Computed values

natisite-type Li₂TiGeO₅, structure from r2SCAN relaxation by r2SCAN with independent particles and HSE06's gap => ε∞ 3.35
Bi4 Ce3 Pd3 in I4̄3d, no. 220 by revPBE => volume 26 Å3/atom
BiCuOSe in P4/nmm by r2SCAN+D3 => compressional wave velocity vp 3.96 km s⁻¹, vT 2.03 km s⁻¹, θD 262 K [measured: longitudinal speed of sound = 3290 m/s (298 K), transverse speed of sound = 1.9 km/s (polycrystal, 295 K, ultrasonic pulse-echo), Debye temperature = 243 K (298 K, from elastic constants)]
rock-salt LaTe in Fm-3m by r2SCAN0 => unit cell dimension a 6.470 Å [measured: a = 6.41 Å (rock-salt)]
D022 TaPd₃ in I4/mmm, no. 139 by vdW-DF2 => net magnetization 0.0 μB per atom
chalcopyrite copper gallium diselenide in I4̄2d, no. 122 by rev-vdW-DF2 => unit cell dimension a 5.645 Å, cell length c 11.199 Å [measured: a = 5.618, c = 11.01 Å (chalcopyrite, 298 K)]
cubic strontium titanate by PBE+D3 => unit cell dimension a 3.910 Å [measured: a = 3.9 Å (cubic perovskite, ceramic, 298 K, powder XRD)]
Cs2SO4 in Pnma by DFT-r2SCAN => theoretical lowest direct bandgap 6.02 eV